DFT results

| crystal | space group | system | theory | remark | volume per atom [Å³/atom] | lab value |
|---|---|---|---|---|---|---|
| CuCo$_2$Ru | Cm | -1.5% (100) biaxial strain | SevenNet-0 (machine-learned potential) | - | 12 | - |
| TaNbN2 | Pmm2 | Pmm2 order with 50% unlike pairs | DFT (PBE) | - | 11 | - |
| Al$_4$CuIr | P4/mmm | - | MACE-MPA-0 (machine-learned potential) | - | 17 | - |
| Al3As2P | P3m1 | - | r2SCAN meta-GGA | - | 22 | - |
| cadmium silicon phosphide | R3m | - | rev-vdW-DF2 | - | 22 | - |
| AlTi$_3$N | Pm$\bar{3}$m | under an applied pressure of 6 GPa | DFT-LDA | - | 13 | - |
| CsCl-type RuTi | - | under an applied pressure of 3 GPa | DFT (PBE) | - | 14 | RuTi (Pm-3m) at ambient pressure: volume 14.42 Å³/atom (diffraction) |
| Na4AgCl5 | Immm | -1.5% uniaxial strain along [010] | PET-OMat-S (machine-learned potential) | - | 23 | - |
| indium phosphate | Pnma | uniaxial strain ∥ [010]: +2.4% | PET-OMAD-S (machine-learned potential) | - | 13 | unstrained InPO4 (Cmcm): volume 11.75 Å³/atom (diffraction) |
| rhodium aluminide | P$\bar{6}$m2 | - | SevenNet-l3i5 (machine-learned potential) | - | 15 | - |
| Cd$_2$SSe | P$\bar{4}$m2 | - | DFT (PBEsol) | - | 26 | - |
| AlWHf | P$\bar{6}$m2 | - | DFT (PBEsol) | - | 17 | - |
| AlInO$_3$ | R32 | R32 ordered phase, 75% dissimilar pairs | SevenNet-0+D3(BJ) (machine-learned potential) | - | 11 | - |
| Zr$_2$SrBaO$_6$ | P4/mmm | under an applied pressure of 3 GPa | DFT (PBEsol) | - | 14 | - |
| TiSnBa$_2$O$_6$ | Amm2 | - | PBE+U | - | 14 | - |
| SrCaAsI | Pmm2 | - | r2SCAN meta-GGA | - | 45 | - |
| Hf3TiS8 | P2/m | - | SevenNet-l3i5+D3(BJ) (machine-learned potential) | - | 21 | - |
| Mo$_3$WS$_8$ | Pmm2 | +1.6% (001) biaxial strain | PBE+D3(BJ) | - | 18 | - |
| NbAs | I41md | -3% biaxial strain in the (100) plane | DFT (PBEsol) | - | 17 | unstrained NbAs (I41md): volume 17.39 Å³/atom (diffraction) |
| In4YSc3N8 | P3m1 | - | revTPSS | - | 15 | - |
| LiInOTe | Pmm2 | +1.6% biaxial strain in the (001) plane | DFT-LDA | - | 20 | - |
| InB$_3$N$_4$ | P$\bar{4}$3m | - | DFT (PBEsol) | - | 8 | - |
| TaNbAsP | Imm2 | at 7.5 GPa | DFT (PBEsol) | - | 16 | - |
| PtRu$_3$ | Pmm2 | uniaxial strain ∥ [010]: +0.8% | r2SCAN meta-GGA | - | 14 | - |
| sillimanite (Al$_2$SiO$_5$) | - | - | rigid-ion Morse (force field) | - | 10 | volume 10.35 Å³/atom (diffraction) |
| hcp osmium | - | uniaxial strain ∥ [11$\bar{2}$0]: +2% | r2SCAN meta-GGA | - | 14 | unstrained Os (P63/mmc): volume 13.98 Å³/atom (diffraction) |
| AsSbSTe$_2$ | R3m | under an applied pressure of 2 GPa | DFT-LDA | - | 25 | - |
| alpha-LiAlO2 | R-3m | -1.2% biaxial strain in the (0001) plane | DFT (PBEsol) | - | 8 | unstrained LiAlO2 (P41212): volume 10.52 Å³/atom (diffraction) |
| rock-salt TiN | Fm-3m | -2% biaxial strain in the (001) plane | GFN1-xTB (tight binding) | - | 9 | unstrained TiN (Fm-3m): volume 9.49 Å³/atom (diffraction) |
| cuprous chromite | C2/m | under an applied pressure of 20 GPa | MACE-MPA-0 (machine-learned potential) | doubtful: it relaxed to a cell whose proportions differ from the given one's by over 8% | 10 | CuCrO2 (R-3m) at ambient pressure: volume 10.91 Å³/atom (diffraction) |
| AlBiScLaO$_6$ | R3 | uniaxial strain ∥ [1$\bar{1}$00]: -2.4% | PET-OMAD-S (machine-learned potential) | - | 13 | - |
| BiAuS$_2$ | P3m1 | - | MACE-MPA-0 (machine-learned potential) | - | 29 | - |